BEEF-vdW gives rhombohedral MgMnRu₂ (space group R3̄m, no. 166) a magnetic moment per atom of 0.00 μ_B/atom. HSE03 gives tetragonal Mn₂CoGe (space group P4/mmm, no. 123) (remark: doubtful: it relaxed to a cell whose proportions differ from the given one's by over 8%) a magnetic moment per atom of 2.55 μ_B/atom. Measurements on Mn2CoGe (F-43m) find a saturation moment per atom of 0.7475 μB (polycrystal, 5 K, SQUID). SCAN predicts that Co3N (space group P6322) has a magnetic moment per atom of 0.89 μ_B/atom. r²SCAN predicts that rhombohedral Ca₂MgRhO₆ (space group R3̄, no. 148) ((0001) plane strained biaxially by -3.6%, remaining dimensions unchanged) (remark: not the ground state) has a magnetic moment per atom of 0.30 μ_B/atom. r²SCAN+SOC gives Ba2SrFeSe6 (space group I4/m) a magnetic moment per atom of 0.40 μ_B/atom. GGA-PBEsol gives CoNi2Sn (space group P4/mmm) (on the lattice of RhNi2Sn) a magnetic moment per atom of 0.29 μ_B/atom. HSE predicts that tetragonal HfZrIr₂Co₂In₂ (space group P4̄m2, no. 115) ((001) plane strained biaxially by -2.4%, remaining dimensions unchanged) has a magnetic moment per atom of 0.25 μ_B/atom. AM05 gives tetragonal Mg₄MnSTe₄ (space group I4̄, no. 82) a magnetic moment per atom of 0.50 μ_B/atom. vdW-DF-cx predicts that hexagonal Co₆BSn₂ (space group P6̄2m, no. 189) (lattice fixed to that of Co₆BGe₂) has a magnetic moment per atom of 0.43 μ_B/atom. MS2 gives FrCrSe2 (space group R-3m) a magnetic moment per atom of 0.75 μ_B/atom. MS-PBEl gives hexagonal MnCoGe (space group P6̄2m, no. 189) a magnetic moment per atom of 1.39 μ_B/atom. Experimentally, MnCoGe (TiNiSi type, Pnma) has a saturation moment per atom of 1.38 μB (approximate). optPBE-vdW gives trigonal W₂VS₄Te₂ (space group P3m1, no. 156) a magnetic moment per atom of 0.10 μ_B/atom. r²SCAN predicts that hexagonal FeCoSi (space group P6₃/mmc, no. 194) has a magnetic moment per atom of 1.07 μ_B/atom. mTASK gives tetragonal CoAl₂ (space group I4/mmm, no. 139) (lattice fixed to that of RuAl₂) a magnetic moment per atom of 0.33 μ_B/atom. BLYP gives MnCo2Sn (space group I4/mmm) (remark: not the ground state) a magnetic moment per atom of 0.00 μ_B/atom. Experiment gives MnCo2Sn (Fm-3m) a saturation moment per atom of 1.235 μB (powder, 5 K, SQUID). TASK predicts that Co4Al3Ge (space group Pmmm) (-1% uniaxial strain along [001]) has a magnetic moment per atom of 0.21 μ_B/atom. GGA-PBEsol gives rhombohedral In₂PbFeCl₆ (space group R3̄, no. 148) (uniaxial [112̄0] strain of -2.4%, laterally clamped) a magnetic moment per atom of 0.40 μ_B/atom. LDA predicts that tetragonal Co₄Pt₅Cu (space group P4/mmm, no. 123) (biaxial ε∥ = +2%, (001) plane) has a magnetic moment per atom of 0.92 μ_B/atom. LAK gives cubic Ca₂FeMoO₆ (space group Fm3̄m, no. 225) a magnetic moment per atom of 0.12 μ_B/atom. Measurements on Ca2FeMoO6 (monoclinic double perovskite, P21/c) find a saturation moment per atom of 0.37 μB (ceramic, SQUID magnetometry). optB88-vdW gives hexagonal URhAl (space group P6̄2m, no. 189) (+0.75% axial strain in the [0001] direction) a magnetic moment per atom of 0.62 μ_B/atom. As measured, URhAl (P-62m) has a net moment of 0.35 μB/atom (at 2 K, by magnetometry, on a single crystal). LDA predicts that tetragonal CrPt₂In (space group P4/mmm, no. 123) (biaxial ε∥ = -2.4%, (001) plane) has a magnetic moment per atom of 0.00 μ_B/atom. LDA gives PbRhF6 (space group R-3m) (remark: doubtful: the smearing may have much effect on the result) a magnetic moment per atom of 0.10 μ_B/atom. GGA-PBEsol gives tetragonal Mn₄CoPtNi₄ (space group P4/m, no. 83) (biaxial ε∥ = +1%, (001) plane) (remark: not the ground state) a magnetic moment per atom of 1.60 μ_B/atom. HSE gives orthorhombic Mn₃FeCo₂Ni₆ (space group Pmm2, no. 25) a magnetic moment per atom of 1.80 μ_B/atom.